tetragonal ordered W0.5Mo0.5O3 in No. 103, at 5 GPa
functional: SevenNet-0 (machine-learned potential)
atomic volume: 13.4 Å^3/atom

Al2MoO6 in P-31m
functional: PET-OMat-S (machine-learned potential)
lowest optical-branch frequency at the BZ center (negative for an imaginary mode): 254.0 1/cm

willemite-II Si3N4, -4.5% biaxial strain in the (110) plane
functional: PBEsol
remark: without LO-TO splitting
highest phonon wavenumber at q = 0 (without LO–TO splitting): 1030 1/cm
measured: unstrained Si3N4 (beta, P63/m): highest zone-centre phonon = 1045 cm⁻¹ (ceramic, 300 K, micro-Raman)

trigonal ordered Mg0.375Zn0.625O in No. 156, P3m1 order with 12% unlike pairs
functional: PBEsol
volumetric mass density: 4.617 g/cc
average nearest-neighbor distance ⟨d_NN⟩: 1.973 Å
cell parameter a: 3.256 Å
unit cell dimension c: 20.68 Å

rhombohedral O3 Si1 Sn1 in No. 148
functional: MACE-MPA-0 (machine-learned potential)
ΔH_f: -2.31 eV/atom

Hf5ZrN6 in P-6m2, -1% biaxial strain in the (0001) plane
functional: r²SCAN
atomic volume: 11.4 Å^3/atom

tetragonal N3 Nb2 Ta1 in No. 139
functional: SevenNet-l3i5 (machine-learned potential)
remark: doubtful: it relaxed to a cell whose proportions differ from the given one's by over 8%
atomic volume: 11.3 Å^3/atom

monoclinic Al1 Ga5 P6 in No. 8
functional: PBE
atomic volume: 20.9 Å^3/atom